{"compound": "α-GaF3", "method": "r²SCAN+rVV10", "volume [Å^3/atom]": 11.1, "measured": "volume 11.77 Å³/atom (293 K, diffraction)"}
{"compound": "monoclinic CrSrO4", "method": "r²SCAN+D4", "volume [Å^3/atom]": 14.2, "measured": "volume 14.26 Å³/atom (diffraction)"}
{"compound": "CsCdAuS2", "space_group": "Cmme", "method": "PBE0", "volume [Å^3/atom]": 29.5, "measured": "volume 27.93 Å³/atom (diffraction)"}
{"compound": "2H-AlN", "method": "LAK", "volume [Å^3/atom]": 10.5, "measured": "volume 10.43 Å³/atom (diffraction)"}
{"compound": "orthorhombic As2O5", "method": "rVV10", "volume [Å^3/atom]": 12.8, "measured": "volume 12.07 Å³/atom (diffraction)"}
{"compound": "half-Heusler CoZrSb", "space_group": "F-43m", "method": "r²SCAN+rVV10", "volume [Å^3/atom]": 18.4}
{"compound": "orthorhombic Nd2Te3", "space_group": "Pnma", "method": "PBE0", "volume [Å^3/atom]": 32.7, "measured": "volume 31.72 Å³/atom (153 K, diffraction)"}
{"compound": "orthorhombic GaTb4SbS9", "space_group": "Aea2", "method": "r2SCAN meta-GGA", "volume [Å^3/atom]": 22.2, "measured": "volume 21.94 Å³/atom (293 K, diffraction)"}
{"compound": "orthorhombic Bi2Ca", "space_group": "Cmcm", "method": "HSEsol", "volume [Å^3/atom]": 29.9, "measured": "volume 30.82 Å³/atom (diffraction)"}
{"compound": "spinel ZnFe2O4", "space_group": "Fd-3m", "method": "BLYP", "volume [Å^3/atom]": 11.3, "measured": "volume 10.74 Å³/atom (diffraction)"}
{"compound": "defect chalcopyrite Ga2HgSe4", "method": "vdW-DF2", "volume [Å^3/atom]": 29.4}
{"compound": "D022 VNi3", "space_group": "I4/mmm", "method": "revPBE+D3", "volume [Å^3/atom]": 10.7, "measured": "volume 11.14 Å³/atom (diffraction)"}
{"compound": "monoclinic CuP2", "space_group": "P2_1/c", "method": "r²SCAN+rVV10", "volume [Å^3/atom]": 15.8, "measured": "volume 16.14 Å³/atom (diffraction)"}
{"compound": "D022 Al3Nb", "space_group": "I4/mmm", "method": "r2SCAN meta-GGA", "volume [Å^3/atom]": 15.7}
{"compound": "orthorhombic NbCuK2S4", "space_group": "Fddd", "method": "HSE06 hybrid DFT", "volume [Å^3/atom]": 27.3, "measured": "volume 26.50 Å³/atom (diffraction)"}
{"compound": "orthorhombic GaLiS2", "method": "RPBE", "volume [Å^3/atom]": 21.4, "measured": "volume 20.01 Å³/atom (diffraction)"}
{"compound": "orthorhombic Na2SiO3", "space_group": "Cmc2_1", "method": "rVV10", "volume [Å^3/atom]": 13.0, "measured": "volume 12.58 Å³/atom (diffraction)"}
{"compound": "calcite-type CdCO3", "method": "MACE-MPA-0 (a learned potential that was trained on PBE), at its own relaxed structure and not DFT's", "volume [Å^3/atom]": 12.0, "measured": "volume 11.39 Å³/atom (diffraction)"}
{"compound": "NaV2O5", "space_group": "Pmmn", "method": "GGA-PBE", "volume [Å^3/atom]": 13.0, "measured": "volume 12.12 Å³/atom (diffraction)"}
{"compound": "δ-PbCsI3", "method": "AM05", "volume [Å^3/atom]": 47.0, "measured": "volume 44.51 Å³/atom (295 K, diffraction)"}
{"compound": "monoclinic MoAg2I4O14", "space_group": "C2/c", "method": "rVV10", "volume [Å^3/atom]": 14.9, "measured": "volume 14.80 Å³/atom (293 K, diffraction)"}
{"compound": "Ni2VGa", "space_group": "Fm-3m", "method": "vdW-DF-cx", "volume [Å^3/atom]": 11.8, "measured": "volume 12.23 Å³/atom (diffraction)"}
{"compound": "cubic Rh2Y", "space_group": "Fd-3m", "method": "r²SCAN0", "volume [Å^3/atom]": 17.2, "measured": "volume 17.49 Å³/atom (diffraction)"}
{"compound": "orthorhombic CeSi", "space_group": "Pnma", "method": "optB88-vdW", "volume [Å^3/atom]": 23.6, "measured": "volume 24.42 Å³/atom (diffraction)"}
{"compound": "L12 Pt3Fe", "space_group": "Pm-3m", "method": "OFR2", "volume [Å^3/atom]": 14.4, "measured": "volume 14.42 Å³/atom (diffraction)"}
{"compound": "trigonal CaI2", "space_group": "P-3m1", "method": "rVV10", "volume [Å^3/atom]": 40.2}
{"compound": "rock-salt YbSe", "space_group": "Fm-3m", "method": "r²SCANh", "volume [Å^3/atom]": 25.5, "measured": "volume 26.09 Å³/atom (diffraction)"}
{"compound": "T′-Nd2CuO4", "space_group": "I4/mmm", "method": "HSEsol", "volume [Å^3/atom]": 13.3, "measured": "volume 13.45 Å³/atom (20 K, diffraction)"}
{"compound": "monoclinic Mo2S3", "space_group": "P2_1/m", "method": "r²SCAN-L", "volume [Å^3/atom]": 16.8, "measured": "volume 16.48 Å³/atom (diffraction)"}
{"compound": "orthorhombic Au3Hf", "space_group": "Pmmn", "method": "RPBE", "volume [Å^3/atom]": 18.8}
{"compound": "NbF5", "space_group": "C2/m", "method": "B3LYP", "remark": "it relaxed far from the starting structure", "volume [Å^3/atom]": 26.0, "measured": "volume 14.72 Å³/atom (diffraction)"}
{"compound": "NaBH4", "space_group": "P42/nmc", "method": "B3LYP", "volume [Å^3/atom]": 9.4}